Computed values

At the LDA level, AuInSn2 in P-3m1 shows a lattice constant a of 4.431 Å, a lattice constant c of 5.863 Å, a density of 9.148 g/cm³ and a mean distance to the nearest neighbour of 2.842 Å.
At the PBEsol level, FeNiP$_2$Br$_2$ in Pm ((001) biaxial strain, ε = -2.4%) shows a lattice constant a of 5.149 Å, a lattice constant b of 3.306 Å, a lattice constant c of 5.686 Å, a density of 5.773 g/cm³, a mean distance to the nearest neighbour of 2.253 Å and a shortest distance from P to its first shell of neighbours of 2.138 Å.
According to r2SCAN, BaSrZr2O6 in P4/mmm has a lattice constant a of 4.178 Å, a lattice constant c of 8.356 Å, a density of 5.731 g/cm³, a mean distance to the nearest neighbour of 2.253 Å, a shortest distance from Sr to its first shell of neighbours of 2.917 Å and a longest distance from Sr to its first shell of neighbours of 2.954 Å.
According to rVV10, PbGeSe$_3$ in P3m1 has a lattice constant a of 4.003 Å, a lattice constant c of 9.429 Å, a density of 6.558 g/cm³, a mean distance to the nearest neighbour of 2.796 Å, a shortest distance from Se to its first shell of neighbours of 2.714 Å and a longest distance from Se to its first shell of neighbours of 2.860 Å.
According to PBEsol, CdSnSeTe in R3m has a lattice constant a of 4.253 Å, a lattice constant c of 20.38 Å, a density of 6.830 g/cm³ and a mean distance to the nearest neighbour of 2.927 Å.
According to PBE, CoCuAl2 in P4/mmm (at 4 GPa) has a lattice constant a of 2.871 Å, a lattice constant c of 5.906 Å, a density of 6.019 g/cm³, a mean distance to the nearest neighbour of 2.485 Å, a shortest distance from Co to its first shell of neighbours of 2.458 Å and a longest distance from Co to its first shell of neighbours of 2.458 Å.
According to PBE+U, Be$_2$CoO$_3$F in R$\bar{3}$c has a lattice constant a of 4.899 Å and a lattice constant c of 25.13 Å.
As measured, LaRu3Si2 (P6/mmm) at ambient pressure has a = 5.676, c = 3.558 Å (powder XRD at room temperature). According to PBE, LaRu$_3$Si$_2$ in P6/mmm (pressure: 4 GPa) has a lattice constant a of 5.652 Å, a lattice constant c of 3.574 Å, a density of 8.367 g/cm³, a mean distance to the nearest neighbour of 2.561 Å, a shortest distance from Ru to its first shell of neighbours of 2.420 Å and a longest distance from Ru to its first shell of neighbours of 2.420 Å.
At the PBE level, SnSi$_6$C$_7$ in R3m ((11$\bar{2}$0) biaxial strain, ε = +2%) shows a lattice constant a of 3.208 Å, a lattice constant c of 55.71 Å, a density of 3.774 g/cm³, a mean distance to the nearest neighbour of 1.934 Å, a shortest distance from Sn to its first shell of neighbours of 2.076 Å and a longest distance from Sn to its first shell of neighbours of 2.265 Å.
According to PBE, LiCa$_4$GaAs$_4$ in Cm ([001] axis strained uniaxially by +0.8%) has a lattice constant a of 15.99 Å, a lattice constant b of 4.232 Å, a lattice constant c of 7.284 Å, a density of 3.616 g/cm³, a mean distance to the nearest neighbour of 2.685 Å and a shortest distance from As to its first shell of neighbours of 2.476 Å.
At the PBE+D3(BJ) level, TaMo$_2$SnSe$_3$S$_5$ in P3m1 shows a lattice constant a of 3.319 Å, a lattice constant c of 24.81 Å, a density of 6.236 g/cm³ and a mean distance to the nearest neighbour of 2.503 Å.
According to PBE, HfZrTi$_2$Si$_8$ in Cm (pressure: 4 GPa) has a lattice constant a of 7.176 Å, a lattice constant b of 7.190 Å, a lattice constant c of 7.220 Å, a density of 5.432 g/cm³, a mean distance to the nearest neighbour of 2.519 Å and a shortest distance from Zr to its first shell of neighbours of 2.661 Å.